We ran optB86b-vdW on VW3S7Te (P3m1) and found that its volume is 18.6 Å³/atom.
When IrSBr (Pmmn) is calculated with rVV10, the volume is 22.6 Å³/atom.
When rock-salt lanthanum monoantimonide (Fm-3m) is calculated with r²SCAN, the volume is 35.3 Å³/atom. As measured, it has a volume of 34.35 Å³/atom (diffraction).
We ran PBEsol on the Mg-Lu-Cu compound MgLuCu2 (P4/mmm) and found that its volume is 17.0 Å³/atom.